Task: estimate the optB88-vdW result for CeCu2Si2 (I4/mmm) (remark: in its own antiferromagnetic order).
Answer: total magnetic moment per atom 0.00 Bohr magnetons per atom

Q: What does SCAN give for La4Cu6MnS10 (P-1)?
A: The lattice parameter a is 6.590 Å, the b lattice parameter is 7.285 Å, the cell length c is 8.815 Å, the unit cell angle ∠(b, c) is 83.54 deg, the interaxial angle β is 74.24 deg and the γ is 89.80 deg.

Experiment gives IrSe2 (Pnma) an optical gap of 1.0 eV (298 K, approximate).
Q: What does PBE0 give for iridium diselenide (Pnma)?
A: The theoretical E_gap is 1.45 eV.

Q: What does r2SCAN0 give for CaCuP2O7 (P2_1/c)?
A: The theoretical E_gap is 5.85 eV.

Task: estimate the PBE+D3 result for lacunar spinel AlV4S8 (F-43m).
Answer: V/N 16.6 Å³/atom

Task: estimate the LDA result for CsOH (Cmc21).
Answer: lattice parameter a 4.216 Å, b lattice parameter 10.830 Å and cell length c 4.256 Å

When AgI (P63mc) is measured, the band gap is 2.8 eV.
Task: estimate the PBE0 result for beta-silver iodide.
Answer: theoretical E_gap 3.20 eV

As measured, Pd2ZrIn (Fm-3m) has a = 6.536 Å (polycrystal, powder XRD).
Q: What does BLYP give for L21 Pd2ZrIn?
A: The lattice parameter a is 6.739 Å.

In experiments on EuIr2Si2 (I4/mmm), the volume is 16.78 Å³/atom (diffraction).
Q: What does r2SCAN give for EuIr2Si2 (I4/mmm)?
A: The V/N is 17.1 Å³/atom.

Experimentally, Dy4GaSbS9 (Aea2) has a = 13.476, b = 13.81, c = 14.011 Å (293 K, diffraction, on the paper's own axes).
Q: What does HSE06+D3 give for Dy4GaSbS9 (Aea2)?
A: The lattice parameter a is 13.285 Å, the b lattice parameter is 13.566 Å and the cell length c is 13.764 Å.

Measurements on Mg2Si (Fm-3m) find a zone-centre TO phonon of 271 cm⁻¹ (300 K, dispersive Fourier reflection spectroscopy).
Q: What does PBE give for Mg2Si (Fm-3m)?
A: The ω_TO(Γ) is 272 cm⁻¹.

Experiment gives LiCa3OsO6 (R-3c) a volume of 12.17 Å³/atom (290 K, diffraction).
Task: estimate the vdW-DF-cx result for LiCa3OsO6 (R-3c).
Answer: V/N 11.9 Å³/atom

Task: estimate the PBEsol result for La5Ge3 (P63/mcm).
Answer: V/N 29.1 Å³/atom

Task: estimate the r2SCAN result for CaC2-type lutetium dicarbide.
Answer: cohesive energy 6.83 eV per atom

In the lab, Pb (Fm-3m) shows a shear modulus of 5.59 GPa (fcc), a Young's modulus of 16 GPa (thin rod), a Poisson's ratio of 0.44 (polycrystal, 295 K), a C11 of 46.6 GPa (single crystal, 293 K, ultrasonic) and a C12 of 40.9 GPa (fcc, single crystal, 298 K).
Task: estimate the OFR2 result for fcc lead.
Answer: G (polycrystalline average) 11.7 GPa, aggregate Young's modulus 32.6 GPa, ν (polycrystalline) 0.391, C11 57.5 GPa, C12 46.1 GPa and C13 46.1 GPa

When MgAl2O4 (Fd-3m) is measured, the highest zone-centre phonon is 768 cm⁻¹ (cubic spinel, single crystal, confocal Raman).
Task: estimate the HSEsol result for magnesium aluminate spinel (Fd-3m) (remark: without LO-TO splitting).
Answer: top zone-centre optical mode 781 cm⁻¹

Task: estimate the r2SCAN with spin-orbit coupling result for BaLa2In2Se7 (Pbam) (on the r2SCAN+rVV10 structure).
Answer: theoretical E_gap 1.13 eV

In the lab, Tl3VS4 (I-43m) shows a = 7.497 Å (cubic).
Q: What does r2SCAN0 give for thallium vanadium sulfide (I-43m)?
A: The lattice parameter a is 7.594 Å.

Experiment gives P2Se5 (P21/c) a volume of 26.97 Å³/atom (295 K, diffraction).
Task: estimate the r2SCAN+rVV10 result for phosphorus pentaselenide (P2_1/c).
Answer: V/N 26.8 Å³/atom

Experimentally, Eu (bcc, Im-3m) has a Debye temperature of 127 K (0 K).
Q: What does PBE give for europium (Im-3m)?
A: The longitudinal sound speed is 2.08 km/s, the shear-wave speed is 1.20 km/s and the Debye temperature (Θ_D) is 106 K.

Task: estimate the vdW-DF2, Reuss's bound, as under hydrostatic pressure result for cadmium antimonide (Pbca).
Answer: bulk modulus B 24 GPa

Q: What does r2SCANh give for Na3Li(SO4)2·6H2O (R3c)?
A: The theoretical E_gap is 6.86 eV.

Task: estimate the r2SCAN+D4 result for weissbergite (thallium antimony sulfide).
Answer: enthalpy of formation -0.43 eV per atom

Task: estimate the rVV10 result for wolframite InTaO4 (P2/c).
Answer: theoretical E_gap 3.45 eV

Task: estimate the HSE06 result for Pb2Nb2O3(SeO3)4 (C2/c).
Answer: lattice parameter a 26.674 Å, b lattice parameter 7.141 Å, cell length c 7.751 Å and interaxial angle β 94.52 deg

Measurements on NaInTe2 (I4/mcm) find a volume of 31.53 Å³/atom (diffraction).
Q: What does B3LYP give for NaInTe2 (I4/mcm)?
A: The V/N is 34.5 Å³/atom.

In the lab, CaZrO3 (Pnma) shows a bulk modulus of 154 GPa (GdFeO3-type perovskite, isothermal, from high-pressure compression).
Q: What does vdW-DF3-opt2 give for orthorhombic CaZrO3 (Pnma)?
A: The bulk modulus B is 158 GPa.

As measured, SrS (Fm-3m) has a zone-centre LO phonon of 284 cm⁻¹ (NaCl type).
Task: estimate the HSE06 result for rock-salt SrS (Fm-3m).
Answer: highest zone-centre mode frequency (LO/TO splitting included) 288 cm⁻¹ and long-wavelength LO phonon frequency ω_LO 288 cm⁻¹

Experiment gives ScB2 (P6/mmm) a Young's modulus of 480 GPa (experiment quoted from Levchenko et al.).
Task: estimate the r2SCAN result for AlB2-type scandium diboride.
Answer: aggregate Young's modulus 454 GPa, C11 512 GPa, C12 46.5 GPa, C13 64.2 GPa, C33 398 GPa and C44 188 GPa

Q: What does BEEF-vdW give for hexagonal rhenium diboride?
A: The enthalpy of formation is -0.42 eV per atom.

Experiment gives PrB6 (Pm-3m) a = 4.13 Å (cubic, X-ray diffraction).
Task: estimate the PBEsol result for PrB6 (Pm-3m).
Answer: lattice parameter a 4.122 Å

Task: estimate the RPBE result for W5B21 (P6_3/m) (remark: in the model cell's axes, which needn't be the real crystal's).
Answer: C11 594 GPa, C12 105 GPa, C13 138 GPa, C33 514 GPa, C44 250 GPa and C66 244 GPa